First-principles data

We ran PBE+D3(BJ) on aluminum thiophosphate (#112) ((001)-plane biaxial strain: +2%) and found that its average volume per atom is 23.7 Å³ per atom. In the lab, unstrained AlPS4 (P222) shows a volume of 23.99 Å³/atom (diffraction). When Ta2O5 (Cmmm) (+1.6% biaxial strain in the (001) plane) is calculated with PET-OMAD-S (machine-learned potential), the average volume per atom is 14.2 Å³ per atom. When unstrained Ta2O5 (Pmmm) is measured, the volume is 12.73 Å³/atom (diffraction). We ran LDA on GeSi3C3Sn (#156) and found that its average volume per atom is 13.5 Å³ per atom. When orthorhombic tridymite (silica) (#20) is calculated with SevenNet-0 (machine-learned potential), the average volume per atom is 15.8 Å³ per atom. Experiment gives it a volume of 15.08 Å³/atom (diffraction). When HfTiO4 (P2/c) is calculated with PET-OMat-S+D3(BJ) (machine-learned potential), the average volume per atom is 10.5 Å³ per atom. When cubic SrHfO3 (Pm-3m) is calculated with vdW-DF-C09, the average volume per atom is 13.9 Å³ per atom. When CoNi3Si8 (#65) ((001)-plane biaxial strain: +1%) is calculated with MACE-MPA-0 (machine-learned potential), the average volume per atom is 13.4 Å³ per atom. When PtCu3 (#12) ((100)-plane biaxial strain: -2.25%) is calculated with MEAM (force field), the average volume per atom is 12.5 Å³ per atom. We ran PBE on ZrTa4C5 (#166) (under 15 GPa) and found that its average volume per atom is 11.0 Å³ per atom. We ran vdW-DF-C09 on MoV3O8 (#8) (under 3 GPa) and found that its average volume per atom is 11.2 Å³ per atom. We ran PET-MAD-S 1.6 (machine-learned potential) on molybdenum phosphide (#194) (NiAs-type input structure) and found that its average volume per atom is 14.3 Å³ per atom. As measured, MoP (P-6m2) has a volume of 14.35 Å³/atom (diffraction). We ran PBEsol on Ni2ZnGe (Fm-3m) (at 3 GPa) and found that its average volume per atom is 11.6 Å³ per atom. When Ag3Cu4Al3 (#156) ((0001)-plane biaxial strain: +3%) is calculated with PET-MAD-S 1.6 (machine-learned potential), the average volume per atom is 15.0 Å³ per atom. When ordered NbS1.5Se0.5 (#156) is calculated with GFN1-xTB (tight binding), the average volume per atom is 16.5 Å³ per atom. We ran PET-OMAD-S (machine-learned potential) on CaY6Li (#187) and found that its average volume per atom is 30.6 Å³ per atom. We ran PBE on 4H-silicon carbide (#186) ((0001)-plane biaxial strain: +0.8%) and found that its average volume per atom is 10.6 Å³ per atom. Measurements on unstrained SiC (51-layer polytype, R3m) find a volume of 10.34 Å³/atom (diffraction).